Simulation summary

| Formula | Space group | Case | Method | Remark | Result | expt. |
|---|---|---|---|---|---|---|
| TiWAlC | No. 186 | - | PBEsol | without LO-TO splitting | highest-frequency Γ mode without LO–TO splitting 705 cm^-1 | - |
| RhIn<sub>3</sub> | No. 221 | - | r2SCAN | doubtful | density of states within about 0.2 eV of the Fermi energy 0.667 states/eV per atom | - |
| MoAg2 | Immm | - | PET-OMat-S (machine-learned potential) | without LO-TO splitting | highest-frequency Γ mode without LO–TO splitting 171 cm^-1 | - |
| CsCl-type YAg | - | - | PBEsol | - | bulk modulus B 76 GPa | bulk modulus 70.1 GPa (single crystal, from measured single-crystal elastic constants) |
| IrO<sub>2</sub> | No. 136 | - | PBEsol | - | room-temperature resistivity 8.0 μΩ-cm | resistivity 49 μΩ cm (rutile, 300 K) |
| AlB2-type YB<sub>2</sub> | - | - | PBEsol | - | density of states within about 0.2 eV of the Fermi energy 0.330 states/eV per atom; average Fermi velocity 6.015 10⁵ m/s; orientationally averaged unscreened plasma frequency 5.274 eV; bare in-plane plasma frequency ω<sub>p</sub>,ab 5.503 eV; unscreened plasma frequency along c 4.782 eV; ρ<sub>0λ</sub> averaged over transport directions 11.19 10⁻¹⁶ Ω m² | - |
| ordered Sc<sub>0.25</sub>In<sub>0.25</sub>Al<sub>0.5</sub>N | No. 99 | - | SevenNet-l3i5+D3(BJ) (machine-learned potential) | - | formation energy from the elements -1.04 eV/atom | - |
| Ta<sub>2</sub>Si | No. 164 | - | r2SCAN | - | ρλ figure of merit for basal-plane transport 16.06 10⁻¹⁶ Ω m²; ρλ product along [001] 25.17 10⁻¹⁶ Ω m² | - |
| ZnO | F-43m | at 9 GPa | r2SCAN | - | hole effective mass (harmonic mean over directions) 0.525 mₑ | ZnO (wurtzite, P63mc) at ambient pressure: hole mass 0.59 m_e |
| w-BN | - | (10-10) biaxial strain, ε<sub>∥</sub> = +2%, ε<sub>⊥</sub> = 0 | PBEsol | without LO-TO splitting | highest-frequency Γ mode without LO–TO splitting 1089 cm^-1 | unstrained BN (hexagonal, AA' stacking, P63/mmc): highest zone-centre phonon 1366 cm⁻¹ (Raman spectroscopy) |
| AgAl<sub>4</sub> | No. 139 | in the unit cell of CuAl<sub>4</sub> | PBE | - | theoretical band-gap energy 0.00 eV | - |
| SiO<sub>2</sub> | No. 141 | - | PBEsol | - | cell volume per atom 8.7 A^3/atom | SiO2 (P3221): volume 12.57 Å³/atom (diffraction) |
| ordered Hf<sub>0.5</sub>Zr<sub>0.5</sub>N | No. 123 | - | PBEsol | - | bulk modulus B 281 GPa | - |
| B2 IrAl | Pm-3m | -0.5% biaxial strain in the (001) plane | PBE | - | cell volume per atom 13.7 A^3/atom | - |
| hcp Ag | - | +3% [1-100] uniaxial strain | r2SCAN | - | min. optical phonon freq. at Γ (imag. as negative) 65.59 cm^-1; electron-phonon coupling strength λ 0.160; conduction-electron mean free path at room temperature 42.24 nm | unstrained Ag (Fm-3m): electron–phonon coupling constant 0.11 (tunnelling) |
| delta-HAlO<sub>2</sub> | No. 31 | - | PBEsol | - | transverse sound velocity v<sub>t</sub> of the polycrystalline aggregate 6.525 km/s; Debye temperature from elastic constants 1119 K | transverse speed of sound 6.41 km/s (single crystal, 295 K, Brillouin scattering) |
| CuAl3 | Cmmm | - | PBE | - | density of states within about 0.2 eV of the Fermi energy 0.351 states/eV per atom; average Fermi velocity 10.47 10⁵ m/s | - |
| LiCu<sub>2</sub>Zn | No. 225 | - | PET-OMAD-S (machine-learned potential) | - | Hill-averaged shear modulus G<sub>H</sub> 22.86 GPa; Hill-averaged Young's modulus 63.35 GPa; c<sub>11</sub> 94.03 GPa; c<sub>12</sub> 91.56 GPa; c<sub>44</sub> 70.35 GPa; Poisson's ratio ν<sub>H</sub> in the Hill approximation 0.386 | - |
| hcp Os | - | (0001) plane strained biaxially by +1.6% | optB86b-vdW | - | theoretical band-gap energy 0.00 eV | unstrained Os (P63/mmc): band gap 0 eV (a metal, no gap) |
| BAlSb<sub>2</sub> | No. 160 | - | PBEsol | - | c<sub>33</sub> 162.8 GPa; c<sub>44</sub> 34.86 GPa; Poisson's ratio ν<sub>H</sub> in the Hill approximation 0.256; Vickers hardness H<sub>V</sub> from an empirical formula 5.888 GPa; longitudinal wave velocity of the polycrystalline aggregate 4.887 km/s; transverse sound velocity v<sub>t</sub> of the polycrystalline aggregate 2.798 km/s | - |
| white tin (Sn) | - | - | PBEsol | - | a-axis length 5.829 Å; lattice constant c 3.163 Å; theoretical density 7.338 g/cm^3; mean nearest-neighbour distance 3.020 Å | a = 5.83, c = 3.18 Å (β), density 7.31 g/cm³ (β (white), 293 K) |
| hexagonal Na<sub>3</sub>Sb | No. 194 | (0001) plane strained biaxially by +2% | PBEsol | without LO-TO splitting | highest-frequency Γ mode without LO–TO splitting 203 cm^-1 | - |
| rhombohedral NaN<sub>3</sub> | - | +2% [0001] uniaxial strain | r2SCAN | - | electron band mass 1.49 mₑ | - |
| WCo<sub>2</sub>Ag | No. 123 | - | PBE | - | density of states within about 0.2 eV of the Fermi energy 1.307 states/eV per atom; average Fermi velocity 2.111 10⁵ m/s | - |
| TaGe3 | I4/mmm | - | PBEsol | - | ρλ figure of merit for basal-plane transport 8.441 10⁻¹⁶ Ω m²; ρλ product along [001] 5.831 10⁻¹⁶ Ω m² | - |
| TiMoSi | No. 156 | - | PET-OMat-S (machine-learned potential) | - | c<sub>44</sub> 55.30 GPa; Poisson's ratio ν<sub>H</sub> in the Hill approximation 0.401; longitudinal wave velocity of the polycrystalline aggregate 5.470 km/s; transverse sound velocity v<sub>t</sub> of the polycrystalline aggregate 2.224 km/s; Debye temperature from elastic constants 296.8 K | - |
| ZrTaSi | No. 46 | - | vdW-DF2 | - | formation energy from the elements -0.42 eV/atom | - |
| K<sub>4</sub>BeSb<sub>2</sub> | No. 166 | - | PBEsol | - | bulk modulus B 14 GPa | - |
| hexagonal close-packed Zn | - | (0001) plane strained biaxially by -1.2% | r2SCAN | - | ρλ product along [001] 7.231 10⁻¹⁶ Ω m²; direction-averaged in-plane stress σ<sub>ip</sub> (positive for tension) -3.121 GPa | - |
| YGa<sub>2</sub> | No. 191 | (0001) biaxial strain, ε<sub>∥</sub> = +3.6%, ε<sub>⊥</sub> = 0 | PBEsol | - | min. optical phonon freq. at Γ (imag. as negative) 21.90 cm^-1 | - |
| B11 ZrAg | P4/nmm | - | MACE-MPA-0 (machine-learned potential) | doubtful: it relaxed to a cell whose proportions differ from the given one's by over 8% | cell volume per atom 20.1 A^3/atom | volume 19.85 Å³/atom (diffraction) |
| TiN | - | +0.8% [111] uniaxial strain | PBEsol | - | room-temperature resistivity 14.5 μΩ-cm | unstrained TiN (face-centred cubic, Fm-3m): resistivity 25 μΩ cm (298 K) |